Computed values

LaVO4 (P21/c) by BEEF-vdW -> V/N 14.4 Å^3/atom; vs experimental value: volume = 13.91 Å³/atom (diffraction)
Rb3Sb2Br9 (P-3m1) by r²SCAN -> V/N 37.2 Å^3/atom; vs experimental value: volume = 37.89 Å³/atom (diffraction)
gray tin (Sn) by vdW-DF-cx (remark: without LO-TO splitting) -> highest-frequency Γ mode without LO–TO splitting 180 1/cm; vs experimental value: Sn (alpha-Sn, diamond structure, Fd-3m): highest zone-centre phonon = 197 cm⁻¹ (film, Raman spectroscopy)
cubic B6Ce (#221) by MS2 -> formation energy per atom -0.53 eV atom⁻¹; vs experimental value: formation enthalpy = -81 kcal/mol (298 K)
triclinic Nb2S11Tl4 (#2) by vdW-DF2 -> lattice parameter along the a axis 8.278 Å, unit-cell parameter b 9.218 Å, length of lattice vector c 13.881 Å, α 71.25 deg, β angle 89.12 deg, lattice angle γ 86.01 deg
tetragonal O2Ru (#136) by LAK -> formation energy per atom -1.36 eV atom⁻¹; vs experimental value: formation enthalpy = -72.8 kcal/mol (298 K)
monoclinic B3Ca4GdO10 (#8) by optB88-vdW -> elastic stiffness coefficient c33 162 GPa, elastic stiffness coefficient c44 27.6 GPa, elastic stiffness coefficient c66 51.1 GPa
Nb2AlC MAX phase (P63/mmc) by HSE06 (remark: the same as without the splitting, since it is a metal in HSE06) -> maximum phonon frequency at Γ with the non-analytical term correction 665 1/cm
claudetite (As2O3) by r2SCAN+D3 -> lattice parameter along the a axis 4.538 Å, unit-cell parameter b 12.901 Å, length of lattice vector c 6.705 Å, β angle 127.87 deg; vs experimental value: a = 4.546, b = 13.001 Å (X-ray diffraction, on the paper's own axes)
YAG (Al5O12Y3) (#230) by RPBE -> maximum phonon frequency at Γ with the non-analytical term correction 814 1/cm
Al (Fm-3m) by AM05 -> V/N 16.1 Å^3/atom; vs experimental value: volume = 16.60 Å³/atom (diffraction)
orthorhombic GePt by PBE0 -> lattice parameter along the a axis 5.801 Å, unit-cell parameter b 3.661 Å, length of lattice vector c 6.124 Å; vs experimental value: a = 5.732, b = 3.701, c = 6.088 Å (diffraction, on the paper's own axes)
monoclinic FeGe3K2Se8 (#4) by BLYP (remark: it relaxed far from the starting structure) -> spin moment per Fe atom 3.16 Bohr magnetons
UN (Fm-3m) by PBEsol -> V/N 13.9 Å^3/atom; vs experimental value: volume = 14.62 Å³/atom (diffraction)
calcite-type BFeO3 (#167) by vdW-DF2 (remark: in its own antiferromagnetic order) -> net spin moment 0.00 μB per atom
cubic B6Y (#221) by MS2 -> vL 8.83 km/s, transverse acoustic velocity 4.72 km/s, θD 662 K; vs experimental value: Debye temperature = 922 K
tetragonal Cd3P2 by r2SCAN+rVV10 -> formation energy per atom -0.12 eV atom⁻¹; vs experimental value: formation enthalpy = -27.4 kcal/mol (298 K)
hexagonal LaBr3 (P63/m), on the r2SCAN+rVV10 structure by diffusion Monte Carlo -> energy required to separate the solid into free neutral atoms 4.51 eV atom⁻¹; vs experimental value: cohesive energy = 4.32 eV per atom (heats of formation)
monoclinic Cl2NbS2 (#12), r2SCAN+rVV10 optimized structure by G0W0 from HSE06 -> computed smallest direct band-gap energy Eg,dir 3.14 eV
Li2Pt3B (P4332) by revPBE+D3 -> lattice parameter along the a axis 6.701 Å; vs experimental value: a = 6.755 Å (filled β-Mn type)
alpha-NbO2 (I41/a), on the r2SCAN structure by r2SCAN with independent particles and HSE06's gap, where absorption reaches 1 per μm (remark: by direct transitions alone, 0.21 eV above the indirect gap) -> computed Eg^opt 1.71 eV; vs experimental value: band gap = 0.88 eV
Ni3Sn4 (C2/m) by r2SCAN+D4 -> formation energy per atom -0.20 eV atom⁻¹; vs experimental value: formation enthalpy = -0.2487 eV/atom (solution calorimetry in liquid tin)
iseite (Mn2Mo3O8) by vdW-DF-cx -> lattice parameter along the a axis 5.773 Å, length of lattice vector c 10.120 Å; vs experimental value: a = 5.8, c = 10.242 Å (single crystal, single-crystal X-ray diffraction)
spinel CdCr2Se4 by PBEsol, Reuss's bound at 300 K, on the crystal relaxed again in that -> K0 73 GPa; vs experimental value: bulk modulus = 81 GPa (powder, 300 K, synchrotron XRD in helium)